formula	symmetry	case	functional	result	experiment
α-chromium	-	-	AM05	average volume per atom 11.1 Å³/atom	volume = 11.99 Å³/atom (diffraction)
NbMo	Cmm2	-1.5% biaxial strain in the (001) plane, other dimensions held	DFT-PBEsol	DOS near E_F (about ±0.2 eV) 0.604 states/eV per atom; E_strained − E_unstrained 12.97 meV atom⁻¹; mean in-plane normal stress in the tension-positive convention -8.247 GPa	-